Calculated properties

According to PBEsol, NiWO4 (P2/c) (+2% biaxial strain in the (010) plane, other dimensions held) (remark: doubtful) has a reciprocal of the direction-averaged inverse hole effective mass of 2.465 m_0.
According to r2SCAN, tetragonal Au1 B1 Ge1 S4 (I-4, tetragonal) has a reciprocal of the direction-averaged inverse hole effective mass of 1.299 m_0, a polycrystalline shear modulus in the Voigt-Reuss-Hill approximation of 12.42 GPa, a Young's modulus (Voigt–Reuss–Hill average) of 34.99 GPa, a C11 of 90.50 GPa and a C12 of 36.19 GPa.
At the r2SCAN level, monoclinic Pb1 S4 Tl2 Zn2 (C2/m, monoclinic) (fixed Cs2PbZn2S4 cell) shows a reciprocal of the direction-averaged inverse hole effective mass of 0.945 m_0.
At the TASK level, rhombohedral Bi1 Cs1 S1 Se1 (R3m, rhombohedral) (+1.6% biaxial strain in (0001), no Poisson relaxation) shows a reciprocal of the direction-averaged inverse hole effective mass of 1.173 m_0.
At the r2SCAN level, ZrMnO4 (P21/c) shows a reciprocal of the direction-averaged inverse hole effective mass of 2.541 m_0 and a maximum local spin moment of 2.796 Bohr magnetons.
According to LDA, trigonal ordered W0.5Mo0.5Se0.25Te1.75 (P3m1, trigonal) (uniaxial strain ∥ [1-100]: +1%) (remark: doubtful: the gap is so narrow that the bands may be inverted) has a reciprocal of the direction-averaged inverse hole effective mass of 1.435 m_0.
At the optB86b-vdW level, rhombohedral In1 O4 Sc1 Zn1 (R3m, rhombohedral) (biaxially strained by -2% in the (0001) plane) shows a reciprocal of the direction-averaged inverse hole effective mass of 1.618 m_0.
At the r2SCAN level, trigonal Li1 Na1 Te2 Zn1 (P3m1, trigonal) (biaxially strained by +3% in the (0001) plane) shows a reciprocal of the direction-averaged inverse hole effective mass of 0.450 m_0, a total energy per atom referenced to zero strain of 9.682 meV/atom and an average in-plane normal stress (+ tensile, − compressive) of 1.907 GPa.
At the PBEsol+D3(BJ) level, AsOF (Cc) shows a reciprocal of the direction-averaged inverse hole effective mass of 1.662 m_0.
At the r2SCAN+D3(BJ) level, monoclinic S3 Zr1 (P21/m, monoclinic) shows a reciprocal of the direction-averaged inverse hole effective mass of 0.708 m_0. Experimentally, it has a hole mass of 0.87 m_e (along b, nano-ARPES).
At the vdW-DF3-opt1 level, face-centered cubic Ar shows a reciprocal of the direction-averaged inverse hole effective mass of 2.263 m_0.
According to rev-vdW-DF2, trigonal Se2 Te4 W3 (P3m1, trigonal) (uniaxial strain ∥ [1-100]: -1.6%) has a reciprocal of the direction-averaged inverse hole effective mass of 0.685 m_0, a total energy per atom referenced to zero strain of 2.930 meV/atom and an axial stress under uniaxial loading (tensile positive) of -2.386 GPa.
According to LDA, hexagonal Br3 Y1 (P63/m, hexagonal) (fixed CeBr3 cell) (remark: doubtful) has a reciprocal of the direction-averaged inverse hole effective mass of 1.836 m_0.
According to PBEsol, trigonal Cl6 Cs1 Ir1 Ni1 (P312, trigonal) (remark: doubtful) has a reciprocal of the direction-averaged inverse hole effective mass of 3.231 m_0.
At the PBEsol level, tetragonal Cu1 Ga2 P1 S2 (I-4m2, tetragonal) (uniaxial strain ∥ [001]: +1.5%) shows a reciprocal of the direction-averaged inverse hole effective mass of 0.268 m_0.
At the rev-vdW-DF2 level, W4Se5Te3 (Cm) shows a reciprocal of the direction-averaged inverse hole effective mass of 1.104 m_0.
According to HSE06, K4Ag3AuZr2S8 (C2) (+1.6% uniaxial strain along [001], other dimensions held) (remark: doubtful) has a reciprocal of the direction-averaged inverse hole effective mass of 0.748 m_0.
According to HSE06+D3(BJ), C6H10Cl4N4Pd (P-1) (remark: doubtful) has a reciprocal of the direction-averaged inverse hole effective mass of 4.239 m_0.
According to rVV10, triclinic C14H10In2Cl4O4 (P-1, triclinic) (remark: doubtful: it relaxed to a cell whose proportions differ from the given one's by over 8%) has a reciprocal of the direction-averaged inverse hole effective mass of 5.358 m_0, a polycrystalline shear modulus in the Voigt-Reuss-Hill approximation of 6.07 GPa, a Young's modulus (Voigt–Reuss–Hill average) of 15.94 GPa and a Poisson's ratio ν_H in the Hill approximation of 0.314.
According to r2SCAN, tetragonal Be1 Ge1 Li1 Na1 Se4 (I-4, tetragonal) (uniaxial strain ∥ [001]: +0.5%) has a reciprocal of the direction-averaged inverse hole effective mass of 0.644 m_0.
At the TASK level, rhombohedral Bi1 Ca2 O6 Os1 (R-3, rhombohedral) (remark: doubtful) shows a reciprocal of the direction-averaged inverse hole effective mass of 1.839 m_0.
At the LDA level, C5H5NO3S (P21/c) (at 6 GPa) (remark: doubtful) shows a reciprocal of the direction-averaged inverse hole effective mass of 5.024 m_0.
According to SCAN, rhombohedral Au1 Ba2 Br1 O2 (R-3m, rhombohedral) (remark: doubtful) has a reciprocal of the direction-averaged inverse hole effective mass of 4.517 m_0.
According to PBEsol, triclinic C6H14N2O10 (P-1, triclinic) (remark: doubtful) has a reciprocal of the direction-averaged inverse hole effective mass of 2.839 m_0.
At the LDA level, monoclinic Ca3 Mg1 O12 (C2, monoclinic) shows a reciprocal of the direction-averaged inverse hole effective mass of 2.272 m_0.
At the rev-vdW-DF2 level, monoclinic Cl1 I1 Sr1 (C2/m, monoclinic) (fixed CaClI cell) (remark: doubtful) shows a reciprocal of the direction-averaged inverse hole effective mass of 0.981 m_0.
According to mBJ, GeC2N2Se2 (P-1) has a reciprocal of the direction-averaged inverse hole effective mass of 0.896 m_0.
According to MS0, tetragonal Br1 Cl5 Cs2 Ni1 (I4mm, tetragonal) (biaxially strained by +2.4% in the (001) plane) (remark: doubtful) has a reciprocal of the direction-averaged inverse hole effective mass of 2.182 m_0.
At the r2SCAN level, ScAl3B2N6 (P3m1) (at 10 GPa) shows a reciprocal of the direction-averaged inverse hole effective mass of 0.952 m_0.
At the rev-vdW-DF2 level, orthorhombic N (Immm, orthorhombic) (6 GPa) (remark: doubtful) shows a reciprocal of the direction-averaged inverse hole effective mass of 3.034 m_0.
At the PBEsol level, monoclinic ordered CsHgBrI1.5Cl0.5 (Pm, monoclinic) (uniaxial strain ∥ [001]: -1.6%) (remark: doubtful) shows a reciprocal of the direction-averaged inverse hole effective mass of 1.780 m_0.
According to LDA, triclinic C12H8N2O4 (P-1, triclinic) (4 GPa) (remark: doubtful) has a reciprocal of the direction-averaged inverse hole effective mass of 4.338 m_0.